DFT results

| Compound | Space group | Case | Theory | Remark | Result | experiment |
|---|---|---|---|---|---|---|
| PdCd3 | Pm-3m | +3% uniaxial strain along [001], other dimensions held | vdW-DF2 | without LO-TO splitting | ω_max(Γ) 132 1/cm | - |
| ZrNbCrN3 | Imm2 | - | GGA-PBEsol | - | average volume per atom 10.3 Å3/atom | - |
| rutile magnesium fluoride | P4_2/mnm | started as rutile | TPSS | - | calculated E_gap 7.29 eV | band gap = 12.4 eV (reflectance) |
| ordered Sn0.75Ge0.25O | C2/m | at 1.5 GPa | GLLB-SC | - | calculated E_gap 2.71 eV | - |
| tin telluride | - | ultrathin sheet | GGA-PBE | doubtful: the k-points may have missed a band edge, or a crossing of bands | E_vac − E_CBM 3.41 eV | - |
| Cd4SSe2Te | Pmm2 | - | mBJ | - | calculated E_gap 1.74 eV | - |
| GeBi2Sb2I2 | R-3m | -2.4% biaxial strain in the (0001) plane | GGA-PBE | - | calculated smallest valence-to-conduction band gap at the same k-point 0.273 eV | - |
| YAl2InN4 | Cmmm | - | GGA-PBEsol | - | CBM effective mass 0.15 m₀ | - |